Simulation summary

Cs2KPbF5 [I4mm]
functional: HSE06
theoretical band gap: 5.86 eV

rhombohedral Cs3Au3P2 [R-3m, #166]
functional: HSE06
theoretical band gap: 1.85 eV

orthorhombic Cs2BaF4 [Pbca, #61]
functional: HSE06
theoretical band gap: 7.18 eV

tetragonal LaPtGe [I41md, #109]
functional: r²SCAN
theoretical band gap: 0.00 eV
measured: band gap = 0 eV (a metal, no gap)

rhombohedral Na4BeN2 [R-3m, #166]
functional: HSE06
theoretical band gap: 1.27 eV

monoclinic Sr2FeSbO6 [C2/m, #12]
functional: r²SCAN
theoretical band gap: 1.62 eV

Pb2Au4SeS3 [P21]
functional: HSE06
theoretical band gap: 1.60 eV

tetragonal Hg2CoSe3 [P-4m2, #115]
functional: r²SCAN
theoretical band gap: 0.19 eV

orthorhombic Na2Ni3S4 [Immm, #71]
functional: r²SCAN
theoretical band gap: 0.49 eV

rhombohedral FeRhO3 [R-3, #148]
functional: r2SCAN+rVV10
theoretical band gap: 0.78 eV

tetragonal LiCd2AlS4 [I-42m, #121]
functional: HSEsol
theoretical band gap: 3.37 eV

orthorhombic Rb2O2 [Immm, #71]
functional: GW (G0W0@r2SCAN)
theoretical band gap: 4.55 eV

CsCuHgS2 [I-4m2]
functional: r²SCAN
theoretical band gap: 0.79 eV

beta-Ag3SBr
functional: HSE06+D3
theoretical band gap: 2.09 eV
measured: Ag3SBr (cubic anti-perovskite, Pm-3m): band gap = 0.97 eV (film, photothermal deflection spectroscopy)

tetragonal K2Cd(N3)4 [I-4, #82]
functional: r²SCAN
theoretical band gap: 3.61 eV

tetragonal Pb2ZnF6 [I4/mmm, #139]
functional: HSE06
theoretical band gap: 5.40 eV

triclinic PtSe2Br6 [P-1, #2]
functional: r2SCAN+rVV10
theoretical band gap: 1.60 eV

rhombohedral Pb3Mo2F12 [R3, #146]
functional: PBEsol
theoretical band gap: 1.95 eV

tetragonal FeNiAl2 [P4/mmm, #123]
functional: r²SCAN
theoretical band gap: 0.00 eV

tetragonal LiCo2O4 [I41/amd, #141]
functional: HSE06
theoretical band gap: 2.32 eV

monoclinic FrCuF3 [C2/c, #15]
functional: HSE06
theoretical band gap: 4.89 eV

rhombohedral Na2SiB3 [R-3m, #166]
functional: HSE06
theoretical band gap: 1.57 eV

orthorhombic NaNO2 [Imm2, #44]
functional: DD-r2SCANH
theoretical band gap: 7.65 eV
measured: optical gap = 3.14 eV (293 K)

monoclinic Ba(OH)2·H2O [Cm, #8]
functional: r2SCAN+rVV10
theoretical band gap: 5.10 eV